{"formula": "orthorhombic lanthanum triiodide (LaI3)", "sg": "Cmcm, orthorhombic", "xc": "r2SCAN+SOC", "undoped Seebeck coefficient (900 K) [μV/K]": 751}
{"formula": "tetragonal Ta-Ni-Ir compound Ta2Ni2Ir", "sg": "P4/mbm, tetragonal", "case": "193Ir Mössbauer spectroscopy", "xc": "DFT (r2SCAN)", "quadrupole splitting (Ir) [mm/s]": 3.79, "field gradient Vzz (Ir) [×10²¹ V/m²]": 24.6, "field gradient's asymmetry (Ir)": 0.00}
{"formula": "rhombohedral lead bismuth cadmium oxide PbBi2CdO6", "sg": "R3, rhombohedral", "xc": "DFT (r2SCAN)", "rms displacement along one axis at 0 K (Pb) [Å]": 0.030, "rms displacement along one axis at 0 K (Bi) [Å]": 0.033, "rms displacement along one axis at 0 K (Cd) [Å]": 0.038, "rms displacement along one axis at 0 K (O) [Å]": 0.061}
{"formula": "BiBrTe/SnS2 bilayer", "xc": "HSE06 with a spin-orbit shift", "calculated lower sheet's gap [eV]": 2.457, "calculated upper sheet's gap [eV]": 1.226}
{"formula": "tetragonal aluminium tantalate (AlTaO4)", "sg": "I4_1md, tetragonal", "case": "Ta vacancy defect", "xc": "r2SCAN with HSE06 band edges", "unpaired electrons (charge +3)": 2}
{"formula": "orthorhombic copper titanium tin sulfide CuTiSn2S5", "sg": "Cmc2_1, orthorhombic", "xc": "r2SCAN+rVV10", "hydrostatic bulk modulus [GPa]": 26.9, "universal anisotropy index": 1.3}
{"formula": "Fe2Ni9Pd", "sg": "P4/mmm", "xc": "r2SCAN+SOC", "magnetic anisotropy constant [MJ/m³]": 0.0086, "magnetic anisotropy energy [meV per magnetic atom]": 0.0006}
{"formula": "quartz-type gallium orthophosphate", "case": "absolute temperature 600 K", "xc": "DFT (r2SCAN)", "lattice thermal conductivity (a) [W/(m K)]": 2.1, "lattice thermal conductivity (b) [W/(m K)]": 2.1, "lattice thermal conductivity (c) [W/(m K)]": 3.7}
{"formula": "monoclinic strontium titanium tin oxide Sr2TiSnO6", "sg": "C2/m, monoclinic", "case": "conduction electrons", "xc": "HSE06+SOC", "highest power factor over relaxation time (300 K) [×10¹⁰ W/(m K² s)]": 11}
{"formula": "hexagonal zirconium(III) chloride (ZrCl3)", "sg": "P6_3/mcm, hexagonal", "xc": "BLYP", "remark": "it relaxed far from the starting structure", "volume [Å³/atom]": 84, "observed": "ZrCl3 (C2/m): volume = 40.84 Å³/atom (diffraction)"}
{"formula": "Cs2Al2O(AsO4)2", "sg": "P-1", "case": "at 300 K", "xc": "DFT (r2SCAN)", "frequency below which heat is carried (50%) [cm-1]": 46}
{"formula": "orthorhombic Ni-Au-Al compound Ni2AuAl", "sg": "Pmmn, orthorhombic", "xc": "DFT (r2SCAN)", "field gradient Vzz (Au) [×10²¹ V/m²]": 5.65, "field gradient's asymmetry (Au)": 0.51}